{"compound": "Ti3Ag3Au", "space_group": "#38", "method": "optB88-vdW", "net magnetization [μB per atom]": 0.07}
{"compound": "Mo2FePt9", "space_group": "P4/mmm", "method": "BEEF-vdW", "net magnetization [μB per atom]": 0.52}
{"compound": "ZrFe2Pd9", "space_group": "#123", "method": "TASK", "net magnetization [μB per atom]": 0.75}
{"compound": "Y2CoCrO6", "space_group": "R-3", "method": "vdW-DF-C09", "net magnetization [μB per atom]": 0.30}
{"compound": "MnZn3Te2Se2", "space_group": "Cmm2", "method": "HSE", "remark": "not the ground state", "net magnetization [μB per atom]": 0.62}
{"compound": "CdLa2MnO6", "space_group": "#148", "method": "vdW-DF-cx", "net magnetization [μB per atom]": 0.30}
{"compound": "Cr2FePt9", "space_group": "#123", "method": "LDA", "net magnetization [μB per atom]": 0.81}
{"compound": "Ba3Fe3Si2TaO14", "space_group": "#150", "system": "magnetic moments in a 120° arrangement", "method": "SOGGA", "net magnetization [μB per atom]": 0.00}
{"compound": "ZrCuAl", "space_group": "#74", "system": "with the lattice vectors of TiCuAl", "method": "GGA-PBEsol", "net magnetization [μB per atom]": 0.09}
{"compound": "TiV2SnS8", "space_group": "#10", "method": "rVV10", "net magnetization [μB per atom]": 0.15}
{"compound": "C16H28CuN2O2", "space_group": "#15", "system": "(100) plane strained biaxially by -2.25%, remaining dimensions unchanged", "method": "rVV10", "net magnetization [μB per atom]": 0.02}
{"compound": "BaMn2PSb", "space_group": "I4mm", "system": "on the lattice of BaMn2PAs", "method": "GGA-PBEsol", "net magnetization [μB per atom]": 0.63}
{"compound": "NiGaSi2O6", "space_group": "#146", "system": "ordering with R3 symmetry, 23% of pairs unlike", "method": "GGA-PBEsol", "remark": "doubtful: the cell isn't fully relaxed", "net magnetization [μB per atom]": 0.15}
{"compound": "MoInO4", "space_group": "#65", "method": "MS2", "net magnetization [μB per atom]": 0.17}
{"compound": "UMn2Ge2", "space_group": "#139", "system": "biaxially strained by +3.6% in the (001) plane", "method": "AM05", "net magnetization [μB per atom]": 1.07, "observed": "UMn2Ge2 (I4/mmm): net moment = 1.2 μB/atom (roughly, at a low temperature, by pulsed-field magnetisation, on a single crystal)"}
{"compound": "Ni7Co", "space_group": "#166", "system": "with the lattice vectors of Mn7Co", "method": "HSE", "remark": "doubtful: the cell isn't fully relaxed", "net magnetization [μB per atom]": 1.27}
{"compound": "Pb3Ni2O5", "space_group": "#65", "method": "LDA", "net magnetization [μB per atom]": 0.00}
{"compound": "Fe6GaCd", "space_group": "#123", "method": "LAK", "net magnetization [μB per atom]": 1.96}
{"compound": "Sr2UNiO6", "space_group": "#225", "method": "PBEsol0", "net magnetization [μB per atom]": 0.20}
{"compound": "Co2Pd2Ni3", "space_group": "Cm", "method": "BEEF-vdW", "net magnetization [μB per atom]": 0.89}
{"compound": "Fe10CoPd", "space_group": "#12", "method": "LDA", "net magnetization [μB per atom]": 2.31}
{"compound": "K2BaMnV2O8", "space_group": "#164", "method": "N12", "net magnetization [μB per atom]": 0.36}
{"compound": "NiCu", "space_group": "Pm-3m", "method": "mBEEF", "net magnetization [μB per atom]": 0.17}
{"compound": "YCr2Ge2", "space_group": "I4/mmm", "method": "r²SCAN", "net magnetization [μB per atom]": 0.00}
{"compound": "AgNi2IO6", "space_group": "#146", "system": "(0001) plane strained biaxially by +2%, remaining dimensions unchanged", "method": "GAM", "remark": "not the ground state", "net magnetization [μB per atom]": 0.40}
{"compound": "LaYMn4Si4", "space_group": "#65", "method": "mBEEF", "net magnetization [μB per atom]": 0.91}
{"compound": "MnPd2Al4", "space_group": "#166", "system": "FM state", "method": "HISS", "net magnetization [μB per atom]": 0.55}
{"compound": "Ta2VSnSe8", "space_group": "P3m1", "system": "-3% uniaxial strain along [11-20]", "method": "r2SCAN+rVV10", "net magnetization [μB per atom]": 0.10}
{"compound": "CuMg3O4", "space_group": "#166", "system": "with the lattice vectors of CdMg3O4", "method": "r²SCAN", "net magnetization [μB per atom]": 0.12}
{"compound": "Nb3Fe8Zn", "space_group": "#156", "method": "HSE", "remark": "not the ground state", "net magnetization [μB per atom]": 1.52}
{"compound": "RaCr2Bi2", "space_group": "I4/mmm", "system": "at 1 GPa", "method": "r²SCAN", "net magnetization [μB per atom]": 0.00}
{"compound": "Mn3Sn", "space_group": "#194", "system": "pressure: 6 GPa", "method": "PBEsol+SOC", "net magnetization [μB per atom]": 1.20}